Computed values

[r2SCAN+rVV10] montroydite (HgO) [Pnma], +1.5% uniaxial strain along [100]: average electron effective mass = 1.24 m_e
[OFR2] S6SnV2 [C2/m], ferromagnetic (010) sheets with alternating magnetization (remark: doubtful: the average over energy may be far from the value at the Fermi level itself, and can even change the other way): DOS near E_F (about ±0.4 eV) = 0.571 states/eV per atom
[HSE06] CoFeNi5Pt [Pmm2]: magnetic moment per atom = 1.22 μ_B/atom
[vdW-DF3-opt1] CuGa2ZnZr4 [R-3m] (remark: doubtful: it includes the strain energy of another functional's geometry): formation energy from the elements = -0.38 eV per atom
[PBEsol] tetragonal triuranium silicide, (100) in-plane biaxial strain of +2.4%: cell volume per atom = 19.0 Å3/atom [expt.: unstrained U3Si (I4/mcm): volume = 19.77 Å³/atom (diffraction)]
[r2SCAN] AlGaIn5P7 [R3m], (0001) in-plane biaxial strain of -2.4%: strain perpendicular to the (0001) plane = 1.316 %
[PBEsol] Al2AsBP2 [P3m1]: harmonic average of the effective mass of holes over crystal directions = 0.318 m_e, Hill shear modulus = 54.15 GPa, isotropic Young's modulus in the Voigt–Reuss–Hill (VRH) scheme = 136.3 GPa, elastic tensor component C11 = 166.5 GPa, elastic tensor component C12 = 52.20 GPa
[PBEsol] Ti2Co3NiSiGe3 [P1], +1% uniaxial strain along [100]: DOS near E_F (about ±0.2 eV) = 0.770 states/eV per atom, strain energy per atom = 0.920 meV/atom, uniaxial normal stress (compression negative) = 2.084 GPa
[MACE-MPA-0 (machine-learned potential)] stannite CuInMn2Se4, uniaxial [110] strain of +0.5%: cell volume per atom = 25.7 Å3/atom
[PET-OMat-S (machine-learned potential)] In2ScPd3 [P4/mmm] (remark: without LO-TO splitting): highest phonon wavenumber at q = 0 (without LO–TO splitting) = 231 1/cm
[r2SCAN] Ta2Au [C2/m]: calculated density = 17.41 g/cm^3, average nearest-neighbor distance ⟨d_NN⟩ = 2.789 angstrom, lattice constant a = 10.52 angstrom, lattice constant b = 3.435 angstrom, unit-cell parameter c = 6.157 angstrom, angle between the a and c axes of the conventional cell = 106.6 degrees
[r2SCAN] CuGaMgTe3 [Cm], lattice fixed to that of MgCuInTe3: elastic Debye temperature θ_D = 214.2 K
[AM05] AsBHf2 [Cmcm] (remark: doubtful: it includes the strain energy of another functional's geometry): formation energy from the elements = -0.79 eV per atom
[r2SCAN] Li2HgSiSe4 [I-42m]: incompressibility = 38 GPa
[r2SCAN] CoGeSc2Si [C2/m]: DOS near E_F (about ±0.2 eV) = 0.578 states/eV per atom
[PBEsol] D019 Fe3Ga, (0001) in-plane biaxial strain of -2%: lattice constant a = 4.992 angstrom, unit-cell parameter c = 4.158 angstrom, calculated density = 8.782 g/cm^3, average nearest-neighbor distance ⟨d_NN⟩ = 2.430 angstrom, minimum first-shell distance around Ga = 2.496 angstrom, distance from gallium to the furthest atom in its first coordination sphere = 2.559 angstrom
[r2SCAN+D3(BJ)] C8H28F6N2O4V2 [P-1], pressure: 1 GPa (remark: doubtful: two programs disagree under rVV10): unit-cell parameter c = 8.716 angstrom [expt.: C8H28F6N2O4V2 (P-1): a = 7.012, b = 8.119, c = 9.047 Å (single crystal, single-crystal X-ray diffraction, on the paper's own axes)]
[PBEsol] BaCa2FGaO4 [I4/mcm]: cell volume per atom = 13.4 Å3/atom
[HSE06] Ag3SSe3Ta [R3m]: theoretical bandgap energy = 2.47 eV
[r2SCAN] Te4Zr5 [I4/m], uniaxial [100] strain of +3%: DOS near E_F (about ±0.2 eV) = 0.611 states/eV per atom, strain energy per atom = 4.622 meV/atom, uniaxial normal stress (compression negative) = 1.887 GPa
[PBEsol] CaSn2Te3 [P-3m1], (0001) in-plane biaxial strain of -1%: harmonic average of the effective mass of holes over crystal directions = 0.116 m_e, strain energy per atom = 1.378 meV/atom, mean in-plane stress (negative in compression) = -0.647 GPa
[r2SCAN] SrGeBr6 [Fm-3m]: average electron effective mass = 0.35 m_e
[HSE03+SOC] Zr4Ta2SiC4 [C2/m]: DOS near E_F (about ±0.4 eV) = 0.286 states/eV per atom
[MACE-MPA-0 (machine-learned potential)] CoFeNi14 [Amm2]: cell volume per atom = 11.0 Å3/atom